crystal  symmetry  system  experiment  theory  remark  result
SiSn  Pmma  +1.5% biaxial (001) strain at constant perpendicular cell length  -  GFN1-xTB (tight binding)  -  strain energy per atom 5.448 meV per atom; mean biaxial stress (tension positive) 2.134 GPa
In2Cu  Fm-3m  P = 20 GPa  -  PET-OMat-S (machine-learned potential)  -  atomic volume 18 Å3/atom
CoNi3Ge2Si2  P4mm  +0.8% [001] uniaxial strain  -  SevenNet-0 (machine-learned potential)  -  strain energy per atom 0.612 meV per atom; σ (uniaxial, tension positive) 1.948 GPa
Nb3MoSe8  Pmm2  biaxial ε_∥ = +3%, (010) plane  -  rev-vdW-DF2  -  atomic volume 23 Å3/atom
Ta3Ir3Ge2Si  P-6  -  -  DFT (PBEsol)  -  ΔH_f -0.5 eV/atom
LiAlSn2As4  I-4  at 3 GPa  -  DFT (PBE)  -  harmonic mean of the directional hole effective masses 0.178 m_e
WO3 (tungsten(VI) oxide)  P-421m  biaxial ε_∥ = +2.4%, (001) plane  WO3 (P21/c): band gap 2.8 eV (n-type)  HSE06@PBE  -  calculated band-gap energy 3.2 eV
HfPtSe4  P-3m1  -  -  r2SCAN+rVV10  -  atomic volume 24 Å3/atom
fcc copper  -  -  volume 11.50 Å³/atom (diffraction)  DFT (PBEsol)  -  atomic volume 11 Å3/atom
HgZnSe2  P3m1  38% unlike-species pairs, P3m1 ordering  -  PET-OMAD-S+D3(BJ) (machine-learned potential)  -  elastic stiffness c44 16.45 GPa; frequency of the highest optical mode at Γ in the computed cell 235.4 cm⁻¹; energy difference ΔE with respect to the P3m1 arrangement having 25% dissimilar-atom pairs -0.189 meV per atom; isotropic Poisson ratio (VRH) 0.361; isotropic aggregate V_P 3.428 km/s; transverse sound velocity v_t of the polycrystalline aggregate 1.599 km/s
wurtzite aluminum arsenide  -  -  -  DFT (PBEsol)  -  elastic stiffness c33 146.7 GPa; elastic stiffness c44 30.94 GPa
FePtAuNi  Pmmm  -  -  DFT (PBE)  not the ground state  ΔH_f 0.0 eV/atom
SnCd2Se3  I4/mmm  biaxial ε_∥ = +1.2%, (100) plane  -  PET-OMAD-S (machine-learned potential)  -  atomic volume 24 Å3/atom
TiMn6Al3As3  P-6m2  -  -  PET-OMat-S (machine-learned potential)  -  atomic volume 14 Å3/atom
Li3GdBr6  C2/c  -  -  PBE+U  -  magnetic moment per atom 0.7 μB per atom
BiSb3Se2Te4  Cm  +2.25% [010] uniaxial strain  -  PET-MAD-S 1.6+D3(BJ) (machine-learned potential)  -  atomic volume 32 Å3/atom
Al2PAs  R3m  biaxial ε_∥ = +2.25%, (11-20) plane  -  HSE06@PBE  -  calculated band-gap energy 1.9 eV
double perovskite La2CrFeO6  R-3  -  -  HSE06 hybrid DFT  -  calculated band-gap energy 2.6 eV
LiAg2F6  P321  -  -  SevenNet-0 (machine-learned potential)  -  atomic volume 14 Å3/atom
PbCaTi2O6  P4/mmm  -  -  r2SCAN meta-GGA  doubtful  effective mass of electrons 0.66 m_e
Mn5CoPd10Sn4  R-3m  -  -  DFT (PBE)  -  ΔH_f -0.3 eV/atom
Cu2ZnSnO4  P-3m1  P = 8 GPa  -  DFT-LDA  doubtful  DOS within ~0.2 eV of E_F 0.446 states/eV per atom
CaCl2  -  sheet, +2.4% biaxial strain in its plane  -  r2SCAN meta-GGA  -  ionisation energy 8.4 eV
Sn2WSiO8  R3m  -  -  HSE06 hybrid DFT  -  calculated lowest direct band-gap energy E_dir 3.426 eV